Computed values

tetragonal AlGa2Ni3 (P4/mmm), (110) facet, 4.0 Å thick layer by HSE06 → calculated bandgap 0.00 eV
trigonal Cl6CrRbV (P312) by HSE12s → calculated bandgap 2.47 eV
hexagonal Al3Pd2PtZr3 (P-62m), (10-10) facet, 11.9 Å thick layer by PBEsol → calculated bandgap 0.00 eV
trigonal Al3B3N3PSb2 (P31m) by HSE06 → calculated bandgap 0.34 eV
orthorhombic As6Ba5Ca (Amm2) by HSE06 → calculated bandgap 0.90 eV
BaSrTe2 (P4/mmm), (110) surface, 6.8 Å film by HSE06 → calculated bandgap 2.66 eV
trigonal BaO6PtRu (P312), (11-20) facet, 7.9 Å thick layer by HSE06 → calculated bandgap 1.42 eV
cubic PPdRu (F-43m), (110) facet, 5.9 Å thick layer by PBEsol → calculated bandgap 0.00 eV
monoclinic AlGaLi2Se4 (C2) by GW (G₀W₀@r²SCAN) → calculated bandgap 4.27 eV
CaLaZn (I4mm), (100) surface, 7.2 Å film by r2SCAN → calculated bandgap 0.00 eV
MnRu2As (Fm-3m) by PBEsol+SOC → calculated bandgap 0.00 eV
triclinic Al6Co6Li6Nb4TaV (P1) by CAM-B3LYP → calculated bandgap 2.96 eV
triclinic Al5As3BiInP2 (P1) by HSE06 → calculated bandgap 1.62 eV
orthorhombic strontium peroxide (SrO2) (Immm), (100) facet, 18.9 Å thick layer by r²SCAN+D3(BJ)-ATM → calculated bandgap 2.18 eV
tetragonal AsSU (P4/nmm), (100) facet, 7.6 Å thick layer by HISS → calculated bandgap 0.00 eV; vs lab value: bulk AsSU (P4/nmm): band gap = 0 eV (a metal, no gap)
monoclinic NbRb3SSeTe2 (Cm) by HSE06 → calculated bandgap 2.19 eV
tetragonal As4GeMgSiZn (I-4) by HSE06 → calculated bandgap 1.73 eV
trigonal CdCl6KSb (P312), (11-20) facet, 13.7 Å thick layer by r2SCAN → calculated bandgap 3.65 eV
orthorhombic molybdenum difluoride dioxide (MoO2F2) (Cmcm) by rev-vdW-DF2 → calculated bandgap 2.83 eV
monoclinic platinum triiodide (PtI3) (C2/c) by HSE06 → calculated bandgap 0.98 eV
Zr2ZnO (Cmcm) by LDA → calculated bandgap 0.00 eV
tetragonal Ag3Sc2 (I4/mmm), (110) facet, 9.8 Å thick layer by PBEsol → calculated bandgap 0.00 eV
monoclinic AgCl7Rb2 (C2/m) by HSE06 → calculated bandgap 1.82 eV
TaW3Mo4 (Immm), (010) surface, 8.9 Å film by HSE06 → calculated bandgap 0.00 eV
orthorhombic Al6Cu5Ni (Cmmm), (010) facet, 6.2 Å thick layer by HSE06 → calculated bandgap 0.00 eV
trigonal N6STe2Zr6 (P-31m) by HSE06 (remark: doubtful) → calculated bandgap 0.24 eV
cubic LiRuSiTa (F-43m), (110) facet, 19.1 Å thick layer by r²SCAN-L → calculated bandgap 0.00 eV
cubic Ni4PdSc (F-43m) by PBEsol → calculated bandgap 0.00 eV
rhombohedral HfS6SnZr (R3), isolated sheet, N = 2 layers by HSE06+D3 → calculated bandgap 1.61 eV
monoclinic AsGa5NSb3 (Cm) by r2SCAN → calculated bandgap 0.00 eV
tetragonal CuHfPd (I4mm), (110) facet, 11.9 Å thick layer by r²SCAN+SOC → calculated bandgap 0.00 eV
La4Cs4SeS3Te4 (R3m) by HSE06 → calculated bandgap 2.31 eV